Calculations on cleavage fracture on a (111) plane decorated with Mn_Cu substitutional defects in Cu (#225) (Mn at the cleaved surface after relaxation, Mn areal density 4.52 nm⁻², i.e. 1 per 4 in-plane primitive cells, uncharged cell, interlayer spacing 2.06 Å at the cut) with r2SCAN yield a work function (of the face with Mn) of 4.7 eV.
Experiment gives Ni2Si (Pnma) a work function of 4.79 eV (polycrystal). With RPBE//rev-vdW-DF2, we obtain for the Ni2Si (100) surface (#62) (outer planes as cut: Si/Ni/Ni/Ni at depths of 0.0/0.2/0.9/1.3 Å, axes: 5.0 × 3.7 × 7.0 Å) (remark: not checked against measurements) a work function of 4.6 eV.
In the lab, the (110) surface of TiC (Fm-3m) shows a work function of 3.7 eV ((110) face). Calculations on the (110) surface of TiC (Fm-3m) (15.3 Å slab, relaxed in the 1×1 cell, cut between atomic planes 1.53 Å apart, with Ti and C outermost on both sides) with r2SCAN yield a work function of 4.0 eV.
With RPBE//rev-vdW-DF2, we obtain for the Al3Nb (001) surface (#139) (outer planes as cut: AlNb/Al2/AlNb/Al2 at depths of 0.0/2.2/4.3/6.5 Å, axes: 3.8 × 3.8 × 8.6 Å) (remark: not checked against measurements) a work function of 4.3 eV.
With r²SCAN+rVV10, we obtain for bare TaC(100) a work function of 3.6 eV.
In the lab, NiSi (Pnma) shows a work function of 4.84 eV (approximate value). Calculations on the NiSi (101) surface (#62) (outer planes as cut: Ni/Ni/Ni/Ni at depths of 0.0/0.1/1.4/1.5 Å, axes: 5.2 × 3.4 × 5.6 Å) with RPBE//rev-vdW-DF2 (remark: not checked against measurements) yield a work function of 3.9 eV.
With LDA on rescaled PBEsol geometries, we obtain for the ScAl3 (221) surface (L12 structure, unreconstructed, vicinal to (111), lowest-energy edge termination in PBEsol at midway chemical potentials, whose least coordinated atom is Sc with 7 neighbours, with 0.33 more Sc atoms per period than the crystal and its terraces would have) (remark: not checked against measurements) a work function of 4.1 eV.
With RPBE//rev-vdW-DF2, we obtain for the ScSi (110) surface (#63) (outer planes as cut: Si/Si/Sc/Sc at depths of 0.0/0.6/1.6/2.7 Å, axes: 4.0 × 9.9 × 3.7 Å) (remark: not checked against measurements) a work function of 4.8 eV.
Experiment gives TiSi2 (Fddd) a work function of 4.53 eV (photoemission in ultrahigh vacuum). With RPBE//rev-vdW-DF2, we obtain for the TiSi2 (111) surface (#70) (outer planes as cut: Si/Si/Si/Ti at depths of 0.0/0.3/1.2/1.5 Å, axes: 4.8 × 8.3 × 8.5 Å) (remark: not checked against measurements) a work function of 4.8 eV.
With r²SCAN+rVV10//rev-vdW-DF2, we obtain for the (110) surface of HfSi (Pnma) (outer planes as cut: Hf/Hf/Si/Si at depths of 0.0/0.5/0.9/1.2 Å, axes: 6.9 × 3.8 × 5.2 Å) (remark: not checked against measurements) a work function of 3.3 eV.
With PBEsol, we obtain for cleavage fracture along a (0001) sheet of H_i defects in Co (#194) (H at the cleaved surface after relaxation, H areal density 9.56 nm⁻², i.e. 1 per 2 in-plane primitive cells, uncharged cell, interlayer spacing 1.98 Å at the cut) a work function (of the face with H) of 5.0 eV.
Measurements on Ru (hcp, P63/mmc) find a work function of 4.71 eV (298 K). With LDA on rescaled PBEsol geometries, we obtain for the (20-21) surface of Ru (P63/mmc) (unreconstructed, terrace ending in a close pair of planes, vicinal to (10-10), second lowest-energy edge termination in PBEsol, whose least coordinated atom is Ru with 6 neighbours) (remark: not checked against measurements) a work function of 4.7 eV.
Calculations on bare θ-TaN(0001), ending in Ta with PBEsol on r²SCAN+rVV10 geometries yield a work function of 5.2 eV.
With optB88-vdW//rev-vdW-DF2, we obtain for the Al2Cu (101) surface (#140) (outer planes as cut: Al/Cu/Al/Al at depths of 0.0/0.3/0.7/1.9 Å, axes: 6.0 × 6.0 × 4.9 Å) (remark: not checked against measurements) a work function of 4.7 eV.
With PBEsol, we obtain for the (2 2 -1) surface of RuAl (Pm-3m) (unreconstructed, vicinal to (110), lowest-energy edge termination in PBEsol at midway chemical potentials, whose least coordinated atom is Al with 7 neighbours, with 0.5 more Al atoms per period than the crystal and its terraces would have) (remark: not checked against measurements) a work function of 4.7 eV.
In experiments on AlNi (Pm-3m), the work function is 4.8 eV (single crystal, (110) face). Calculations on the AlNi (430) surface (#221) (miscut from (110), not reconstructed, energetically preferred edge in PBEsol at the middle of the chemical potential range, most undercoordinated atom aluminum with 8 neighbors, 0.5 Al atoms per period above the bulk-plus-terrace count) with RPBE on rescaled PBEsol geometries (remark: not checked against measurements) yield a work function of 4.4 eV.